Simulation summary

Within PET-OMat-S (machine-learned potential), Mg5ZnO6 (magnesium zinc oxide) (space group Cmmm) (at 5 GPa) is found to have an average volume per atom of 9.4 Å^3/atom.

Sn2SiGeO8 (space group Pmmm) was studied in rigid-ion Morse (force field), where its average volume per atom equals 10.4 Å^3/atom.

GaAl4N5 (gallium aluminum nitride) (space group R3m) was studied in DFT-LDA, where its average volume per atom equals 10.4 Å^3/atom.

HfZrO4 (hafnium zirconium oxide) (space group Pc) (-1.5% biaxial strain in the (001) plane) was studied in DFT (PBEsol), where its average volume per atom equals 10.8 Å^3/atom.

Hg8S3Se3Te2 (space group P3m1) was studied in PBE+D3, where its average volume per atom equals 29.6 Å^3/atom.

Within DFT-LDA, In2Cd3GeO8 (space group Cm) (-1% uniaxial strain along [100]) is found to have an average volume per atom of 13.1 Å^3/atom.

Si2GeO6 (space group C222) (-1% biaxial strain in the (010) plane) was studied in r2SCAN meta-GGA, where its average volume per atom equals 14.4 Å^3/atom.

CuGaS2 (copper gallium sulfide) (space group Pmm2) was studied in WC, where its average volume per atom equals 18.6 Å^3/atom. When CuGaS2 (I-42d) is measured, the volume is 18.72 Å³/atom (diffraction).

Within DFT (PBEsol), intermetallic TiVMnFe (space group P4mm) (at 10 GPa) is found to have an average volume per atom of 11.5 Å^3/atom.

Within DFT (PBE), InBNP (space group P3m1) is found to have an average volume per atom of 14.1 Å^3/atom.

Within SCAN, zinc-blende BP is found to have an average volume per atom of 11.6 Å^3/atom. In experiments on it, the volume is 11.77 Å³/atom (diffraction).

InBP2 (space group P3m1) (+3% uniaxial strain along [0001]) was studied in DFT (PBEsol), where its average volume per atom equals 17.9 Å^3/atom.

GdLuO3 (gadolinium lutetium oxide) (space group P3m1) was studied in DFT (PBE), where its average volume per atom equals 13.6 Å^3/atom.

Within DFT (PBE), In2AlGaO6 (space group R3) (+2.4% biaxial strain in the (0001) plane) is found to have an average volume per atom of 11.6 Å^3/atom.

Within DFT (PBEsol), Ti8CN3 (space group P2/m) is found to have an average volume per atom of 12.2 Å^3/atom.

SnHf2MoS8 (tin hafnium molybdenum sulfide) (space group P3m1) (at 8 GPa) was studied in PBE+D3(BJ), where its average volume per atom equals 18.0 Å^3/atom.